First-principles data

Within an estimate of Ce³⁺'s light (r2SCAN+U ΔSCF and a learned potential's force constants), LiBaMgGaSiN4 (I-4) is found to have an estimated Stokes shift of Ce³⁺ of 0.10 eV and an estimated width of each of Ce³⁺'s two emission bands at 300 K of 136 meV.
Cs2NaLaH6 (Fm-3m) was studied in an estimate of Ce³⁺'s light (PBEsol ΔSCF and a learned potential's force constants), where its estimated Stokes shift of Ce³⁺ equals 0.28 eV and its estimated width of each of Ce³⁺'s two emission bands at 300 K equals 327 meV.
CaLaAlSiN4 (I-4) was studied in an estimate of Ce³⁺'s light (PBEsol ΔSCF and a learned potential's force constants), where its estimated Stokes shift of Ce³⁺ equals 0.18 eV and its estimated width of each of Ce³⁺'s two emission bands at 300 K equals 172 meV.
Within an estimate of Ce³⁺'s light (PBEsol ΔSCF and a learned potential's force constants), ordered Sr0.5Ca0.5CO3 (Pmc21) is found to have an estimated Stokes shift of Ce³⁺ of 0.19 eV and an estimated width of each of Ce³⁺'s two emission bands at 300 K of 180 meV.
Ca3NF3 (Pm-3m) was studied in an estimate of Ce³⁺'s light (r2SCAN+U ΔSCF and a learned potential's force constants), where its estimated Stokes shift of Ce³⁺ equals 0.69 eV and its estimated width of each of Ce³⁺'s two emission bands at 300 K equals 341 meV.
Y2Be2SiO7 (P21) was studied in an estimate of Ce³⁺'s light (r2SCAN+U ΔSCF and a learned potential's force constants), where its estimated Stokes shift of Ce³⁺ equals 0.23 eV and its estimated width of each of Ce³⁺'s two emission bands at 300 K equals 207 meV.
Li4Ca3Si2N6 (C2/m) was studied in an estimate of Ce³⁺'s light (r2SCAN+U ΔSCF and a learned potential's force constants), where its estimated Stokes shift of Ce³⁺ equals 0.20 eV and its estimated width of each of Ce³⁺'s two emission bands at 300 K equals 198 meV.
Within an estimate of Ce³⁺'s light (PBEsol ΔSCF and a learned potential's force constants), NaGdI4 (P2/c) is found to have an estimated Stokes shift of Ce³⁺ of 0.15 eV and an estimated width of each of Ce³⁺'s two emission bands at 300 K of 149 meV.
Within an estimate of Ce³⁺'s light (PBEsol ΔSCF and a learned potential's force constants), Sr2SiO4 (Pnma) is found to have an estimated Stokes shift of Ce³⁺ of 0.42 eV and an estimated width of each of Ce³⁺'s two emission bands at 300 K of 269 meV.
Gd10Lu3Sc3O24 (R3) was studied in an estimate of Ce³⁺'s light (r2SCAN+U ΔSCF and a learned potential's force constants), where its estimated Stokes shift of Ce³⁺ equals 0.54 eV and its estimated width of each of Ce³⁺'s two emission bands at 300 K equals 316 meV.
CsCl-type SrO was studied in an estimate of Ce³⁺'s light (r2SCAN+U ΔSCF and a learned potential's force constants), where its estimated Stokes shift of Ce³⁺ equals 0.31 eV and its estimated width of each of Ce³⁺'s two emission bands at 300 K equals 218 meV.
Within an estimate of Ce³⁺'s light (PBEsol ΔSCF and a learned potential's force constants), SrCaSiO4 (Pnma) is found to have an estimated Stokes shift of Ce³⁺ of 0.38 eV and an estimated width of each of Ce³⁺'s two emission bands at 300 K of 257 meV.
SrCaBN2Cl (Pnma) was studied in an estimate of Ce³⁺'s light (r2SCAN+U ΔSCF and a learned potential's force constants), where its estimated Stokes shift of Ce³⁺ equals 0.44 eV and its estimated width of each of Ce³⁺'s two emission bands at 300 K equals 273 meV.
Li6BaCa3P2N8 (P21/c) was studied in an estimate of Ce³⁺'s light (r2SCAN+U ΔSCF and a learned potential's force constants), where its estimated Stokes shift of Ce³⁺ equals 0.33 eV and its estimated width of each of Ce³⁺'s two emission bands at 300 K equals 253 meV.
Within an estimate of Ce³⁺'s light (r2SCAN+U ΔSCF and a learned potential's force constants), ordered Sr0.5Ca0.5WO4 (P-1) is found to have an estimated Stokes shift of Ce³⁺ of 0.65 eV and an estimated width of each of Ce³⁺'s two emission bands at 300 K of 335 meV.
CaGdLuO4 (Imma) was studied in an estimate of Ce³⁺'s light (PBEsol ΔSCF and a learned potential's force constants), where its estimated Stokes shift of Ce³⁺ equals 0.31 eV and its estimated width of each of Ce³⁺'s two emission bands at 300 K equals 233 meV.